Calculated properties

We ran MACE-MPA-0+D3(BJ) (machine-learned potential) on a two-dimensional crystal of WMoSe3Te (space group P2/m, No. 10) (2-layer slab) and found that its cleaving energy is 0.56 J/m^2.

When a neutral Y vacancy in Y2AlSi2 (space group C2/m) (under +1.5% of biaxial strain in the (001) plane, 35-atom cell) is calculated with r2SCAN, the density of states N(E) averaged over approximately EF ± 0.4 eV is 0.452 states/eV per atom.

We ran MACE-MPA-0+D3(BJ) (machine-learned potential) on a (1 0 0)-oriented surface of alpha-PbO2-type germanium oxide (8.7 Å thick layer) and found that its surface energy per unit area is 1.88 J/m^2.

We ran PBEsol on the (11-20) surface of PbSnSTe (space group R3m) (6.5 Å film) and found that its ionization potential (IP) is 4.41 eV.

When ScIn5Y2N8 (space group Pm, No. 6) is calculated with optB88-vdW (remark: doubtful), the hole eff. mass (directional harmonic avg.) is 0.605 m₀.

When β-moly disilicide is calculated with PBEsol, the ΔHf is -0.57 eV/atom. Experiment gives MoSi2 (I4/mmm) a formation enthalpy of -132 kJ/mol (298 K, Knudsen effusion).

We ran rSCAN on Ag3Pb (space group Fm-3m, No. 225) and found that its cell volume per atom is 20.1 Å³/atom.

We ran PBEsol on the neutral V_O defect (site 4 of 4) in ordered Hf0.5Zr0.5O2 (space group Pc, No. 7) (24-atom supercell) and found that its mean outward relaxation of the nearest neighbours around the defect is -0.002 Å and its maximum host-atom displacement Δr_max is 0.073 Å.

When a (0 0 1)-oriented surface of δ-hafnium mononitride (9.0 Å thick layer) is calculated with LDA, the surface energy per unit area is 1.97 J/m^2.

When a (1 0 0)-oriented surface of Fe2CoNi (space group I-4m2, No. 119) (5.3 Å thick layer) is calculated with PET-OMat-S (machine-learned potential), the surface energy per unit area is 2.44 J/m^2.

When a two-dimensional crystal of CdI2-type hafnium disulphide (5-layer slab) is calculated with PBE+D3(BJ), the cleaving energy is 0.42 J/m^2.

We ran PBE+D3(BJ) on zinc-blende CdSe (space group F-43m) and found that its computed energy band gap is 0.59 eV. Measurements on it find a band gap of 1.7 eV (zincblende, 300 K).

We ran PBE on the (111) surface of ceria (CeO2) (space group Fm-3m) (9.5 Å film) and found that its ionization potential (IP) is 6.30 eV. Experiment gives CeO2 (Fm-3m) an ionisation energy of 7.55 eV (film, (111) face, photoelectron spectroscopy).

When ordered In0.25Ga0.75N (space group P-43m, No. 215) is calculated with PW91 (remark: doubtful: it includes the strain energy of another functional's geometry), the mixing enthalpy with respect to F-43m GaN and F-43m InN is 42.54 meV atom⁻¹.

When NbWC2 (space group P4/mmm, No. 123) is calculated with PBE, the density of states N(E) averaged over approximately EF ± 0.4 eV is 0.417 states/eV per atom.

When a (1 0 0)-oriented surface of TiMoCo2Si2 (space group Pmn21, No. 31) (3.6 Å thick layer) is calculated with PBE, the density of states N(E) averaged over approximately EF ± 0.2 eV is 1.221 states/eV per atom.